First-principles data

At the optB86b-vdW level, scheelite-type GdLiF4 shows a formation energy of -3.9 eV atom⁻¹.
At the HSE level, L21 SnZrPd2 shows a formation energy of -0.9 eV atom⁻¹.
Experiment gives GaMnNi2 (Fm-3m) a formation enthalpy of -119 kJ/mol, or -0.309 eV per atom (give or take 0.04, by high-temperature direct reaction calorimetry). According to BLYP, cubic Heusler GaMnNi2 has a formation energy of -0.2 eV atom⁻¹.
Experiment gives AgTi (P4/nmm) a formation enthalpy of -3.199 kJ/mol (powder, direct synthesis calorimetry). At the SCAN level, B11 AgTi (space group P4/nmm) shows a formation energy of -0.1 eV atom⁻¹.
Experiment gives Ga2S3 (Cc) a formation enthalpy of -516.3 kJ/mol (298 K). According to optB86b-vdW, monoclinic Ga2S3 has a formation energy of -0.7 eV atom⁻¹.
Measurements on PdTe2 (P-3m1) find a formation enthalpy of -75.75 kJ/mol (298.15 K, solution calorimetry). At the BEEF-vdW level, PdTe2 (space group P-3m1) shows a formation energy of -0.3 eV atom⁻¹.
At the r²SCAN0 level, PdI2O6 (space group Pbca) shows a formation energy of -0.2 eV atom⁻¹.
According to HSE06+D3, Ga2SnGeS6 (space group Fdd2) (remark: D3 may have made this false; it relaxed far from the starting structure) has a formation energy of -0.6 eV atom⁻¹.
In experiments on MgBr2 (P-3m1), the formation enthalpy is -524.3 kJ/mol (hexagonal, 298 K). According to r²SCAN, MgBr2 (space group P-3m1) has a formation energy of -1.7 eV atom⁻¹.
At the r²SCAN level, Pb2VO2(SeO3)2Cl (space group P21) shows a formation energy of -1.5 eV atom⁻¹.
In the lab, ScB2 (P6/mmm) shows a formation enthalpy of -307 kJ/mol (AlB2 type, solution calorimetry). According to BLYP, AlB2-type ScB2 has a formation energy of -0.8 eV atom⁻¹.
According to optB88-vdW, B20 FeGe has a formation energy of 0.0 eV atom⁻¹.